DFT results

According to DFT (r2SCAN), NiYGe (space group P4/nmm) has a calculated bandgap of 0.0 eV.

At the HSE03 level, In3Bi2 (space group P-3m1) shows a calculated bandgap of 0.0 eV.

According to PET-MAD-S 1.6 (machine-learned potential), AlBa2 (space group I4/mmm) has a softest optical mode frequency at q = 0 (negative if unstable) of 55.08 cm^-1.

At the optB88-vdW level, SnZrMg6 (space group Amm2) (remark: doubtful) shows an average DOS within approximately ±0.2 eV of the Fermi level of 0.598 states/eV per atom.

At the DFT (r2SCAN) level, GeSe2 (space group P42/mnm) shows a cell volume per atom of 24 Å3/atom.

At the DFT (LDA) level, Sr2NiSi3 (space group Pmm2) shows a formation energy of -0.6 eV/atom.

According to DFT (LDA), CuW3 (space group Pm-3n) has an average DOS within approximately ±0.2 eV of the Fermi level of 0.724 states/eV per atom.

According to DFT (LDA), chalcopyrite MgSiAs2 has a cell volume per atom of 23 Å3/atom.

According to WC, Hf2NbIn (space group P4/mmm) (remark: doubtful: it includes the strain energy of another functional's geometry) has a formation energy of -0.1 eV/atom.

According to DFT (r2SCAN), Er2PdAg (space group P4/mmm) has a net spin moment of 1.4 Bohr magnetons per atom.

According to DFT (PBEsol), Ta2AlLuO8 (space group P2/m) has a calculated minimum direct band gap of 2.344 eV.

At the hybrid DFT (HSE06) level, TlBa2SbO6 (space group I4/m) (at 8 GPa) shows a calculated minimum direct band gap of 2.010 eV.

At the PET-OMat-S (machine-learned potential) level, TiRu2Al3 (space group P4/mmm) shows a softest optical mode frequency at q = 0 (negative if unstable) of 111.7 cm^-1.

According to r2SCAN+D3(BJ), AlS (space group P63/mmc) (on the lattice of GaS) (remark: without LO-TO splitting) has a top zone-centre optical mode of 504 cm^-1.

According to DFT (LDA), YNiB2 (space group Amm2) (at 6 GPa) has a softest optical mode frequency at q = 0 (negative if unstable) of 160.2 cm^-1.

At the DFT (r2SCAN) level, WCoIr (space group Imm2) shows a D_calc of 17.69 g/cm3, a nearest-neighbor distance averaged over all atoms of 2.643 Å, an a of 2.736 Å, a b-axis length of 3.704 Å, a unit-cell parameter c of 8.059 Å and an Ir-site bond length averaged over the 12 nearest neighbours of 2.682 Å.

At the DFT (r2SCAN) level, V2MgO6 (space group C2/m) (under biaxial strain of -0.8% in the (001) plane) (remark: doubtful: this method may have relaxed the cell to another structure than the given one) shows a cell volume per atom of 13 Å3/atom. As measured, unstrained V2MgO6 (C2/m) has a volume of 11.28 Å³/atom (diffraction).

At the hybrid DFT (HSE06) level, InCdVBr6 (space group P312) shows a cell volume per atom of 29 Å3/atom.

At the PET-OMAD-S (machine-learned potential) level, TaW3Mo3Al (space group R3) shows a C44 of 129.1 GPa, a Poisson's ratio (Hill) of 0.312, a polycrystalline longitudinal sound velocity of 5.285 km/s, a speed of sound (shear waves, polycrystal) of 2.761 km/s and an elastic-constant Debye temperature TD of 367.1 K.

At the MS0 level, Heusler FeCo2Ge (space group Fm-3m) shows an average DOS within approximately ±0.2 eV of the Fermi level of 0.246 states/eV per atom, a mean Fermi speed of 6.522 10⁵ m/s, a spin polarization around the Fermi energy of 27.11 % and a maximum site-projected spin moment of 3.046 Bohr magnetons.

According to DFT (LDA), HRhO2 (space group Pmn21) has a calculated minimum direct band gap of 0.440 eV.

At the DFT (PBEsol) level, Co4NiTi (space group F-43m) shows a formation energy of -0.1 eV/atom.

At the PET-OMat-S (machine-learned potential) level, AlGa2In2P5 (space group I-4m2) shows a bulk elastic modulus of 69 GPa.

According to rVV10, AlAgCOCl4 (space group P-1) has a formation energy of -1.2 eV/atom.